DFT results

## Ca2Mg4SbBi3 (Cm)
GGA-PBE results
density: 5.089 g/cm^3
nearest-neighbor distance averaged over all atoms: 2.994 Å
length of lattice vector a: 17.45 Å
b: 4.764 Å
c: 8.245 Å
cell angle beta (conventional cell): 118.2 degrees

## D022 niobium trialuminide
GGA-PBE results
density: 4.513 g/cm^3
nearest-neighbor distance averaged over all atoms: 2.722 Å
length of lattice vector a: 3.850 Å
c: 8.631 Å
average nearest-neighbor distance at the 12-coordinate Nb site: 2.835 Å
measured: a = 3.845, c = 8.601 Å (diffraction); NbAl3 (DO22, I4/mmm): density 4.5 g/cm³ (approximate)

## yttrium sesquioxide (P21/m)
r²SCAN results
density: 5.471 g/cm^3
nearest-neighbor distance averaged over all atoms: 2.254 Å
length of lattice vector a: 9.102 Å
b: 3.384 Å
c: 9.282 Å
cell angle beta (conventional cell): 106.5 degrees
measured: Y2O3 (cubic, Ia-3): density 5 g/cm³

## In2B4N3P3 (P3m1)
rev-vdW-DF2 results
remark: doubtful: the cells may differ in a second way, such as a distortion that only some of them made, so their differences needn't come from the stated change
density: 4.109 g/cm^3
nearest-neighbor distance averaged over all atoms: 1.968 Å
c: 21.88 Å
first-shell ⟨d⟩ at the In site: 2.231 Å

## rock salt cadmium monosulfide (Fm-3m)
GGA-PBE results
density: 5.766 g/cm^3
nearest-neighbor distance averaged over all atoms: 2.750 Å
length of lattice vector a: 5.501 Å
average nearest-neighbor distance at the 6-coordinate Cd site: 2.750 Å
measured: a = 5.464 Å (powder); CdS (hexagonal, P63mc): density 4.82 g/cm³ (298 K)

## Ca3Pb (Pm-3m), -1.6% uniaxial strain along [001]
GGA-PBEsol results
density: 4.402 g/cm^3
nearest-neighbor distance averaged over all atoms: 3.510 Å
smallest first-neighbour distance of lead: 3.510 Å
maximum first-shell bond length around lead: 3.546 Å
mean transverse normal strain: 0.440 %

## Ba2TiRuO6 (C2/m)
GGA-PBE results
density: 6.364 g/cm^3
nearest-neighbor distance averaged over all atoms: 2.143 Å
length of lattice vector a: 10.93 Å
b: 3.213 Å
c: 7.723 Å
cell angle beta (conventional cell): 90.52 degrees

## AuNi2 (I4/mmm), spins antiparallel between neighbouring (100) planes
GGA-PBEsol results
density: 13.86 g/cm^3
nearest-neighbor distance averaged over all atoms: 2.470 Å